First-principles data

compound, space group, system, method, remark, result, experiment
Ag2PbBr4, C2/m, -, r2SCAN, doubtful: it relaxed to a cell whose proportions differ from the given one's by over 8%; without LO-TO splitting, highest Γ-point phonon frequency 153 cm^-1, -
orthorhombic Al₄GeHfO₁₀, Amm2, -, HSE06, -, theoretical minimum direct energy gap 5.884 eV, -
Hf2ZrTa3Mn6, Cmmm, -, r2SCAN, -, atomic volume 14.9 Å^3/atom, -
wurtzite boron monophosphide, -, +1% strain applied along the [112̄0] axis, HSE06, -, theoretical minimum direct energy gap 3.522 eV, "BP (F-43m): smallest direct gap 4.25 eV (film, photo- and electroreflectance)"
orthorhombic Ca₂Sn₄SeS₅, Cmmm, -, PBEsol, -, highest Γ-point phonon frequency of the simulation cell 223.7 cm^-1, -
orthorhombic Ag₄Zn₂InGa intermetallic, Cmmm, -, r2SCAN, -, E_form 0.03 eV per atom, -
hexagonal BaNiGa intermetallic, P6̄m2, -, HSEsol, -, D(E) averaged from about 0.2 eV below to about 0.2 eV above EF 0.839 states/eV per atom; mean Fermi velocity ⟨vF⟩ 3.654 10⁵ m/s, -
tetragonal magnesium orthogermanate (Mg₂GeO₄), I4̄2m, -, B1WC, -, atomic volume 13.2 Å^3/atom, Mg2GeO4 (Fd-3m): volume 10.01 Å³/atom (diffraction)
rock-salt InN, Fm-3m, -1% uniaxial strain along [111], PET-OMAD-S (machine-learned potential), -, lowest zone-centre optic mode frequency (negative when imaginary) 296.5 cm^-1, -
orthorhombic zinc indium aluminum oxide (ZnInAlO₄), Imma, -, PBEsol, -, bulk modulus K 167 GPa, -
monoclinic Li₄HCl₂Br, P2/m, -, PET-OMAD-S+D3(BJ) (machine-learned potential), -, "modulus of rigidity (Hill average) 24.57 GPa; E_VRH 59.60 GPa; Poisson's ratio (Hill) 0.213; longitudinal acoustic velocity (polycrystalline average) 5.235 km s⁻¹; speed of sound (shear waves, polycrystal) 3.162 km s⁻¹; Debye temperature (elastic) 420.4 K", -
K4Na2PAs, P-6m2, -, HISS, -, Debye temperature (elastic) 253.5 K, -
trigonal Y₂ZrCu₃ intermetallic, P3̄m1, -, PBEsol, -, "resistivity–mean free path product in the basal plane 10.04 10⁻¹⁶ Ω m²; ρλ along the c-axis 12.49 10⁻¹⁶ Ω m²; Poisson's ratio (Hill) 0.341; longitudinal acoustic velocity (polycrystalline average) 4.449 km s⁻¹; speed of sound (shear waves, polycrystal) 2.183 km s⁻¹; Debye temperature (elastic) 274.1 K", -
rhombohedral magnesium lanthanum tin oxide (MgLa₂SnO₆), R3̄, +2.4% strain applied along the [0001] axis, HISS, -, theoretical minimum direct energy gap 7.418 eV; E(ε) − E(0) 5.136 meV/atom; axial stress under uniaxial loading (tensile positive) 5.312 GPa, -
cubic osmium palladium phosphide (OsPdP), F4̄3m, -, PET-OMat-S (machine-learned potential), without LO-TO splitting, highest Γ-point phonon frequency 314 cm^-1, -
triclinic AlIn₂GaS₂Se₄, P1, -, PBEsol, -, modulus of rigidity (Hill average) 16.36 GPa; E_VRH 40.88 GPa; highest Γ-point phonon frequency of the simulation cell 471.0 cm^-1; mixing energy relative to InGaSSe₂ and AlInSSe₂ in the Cc structure 0.524 meV/atom; Poisson's ratio (Hill) 0.249; longitudinal acoustic velocity (polycrystalline average) 3.267 km s⁻¹, -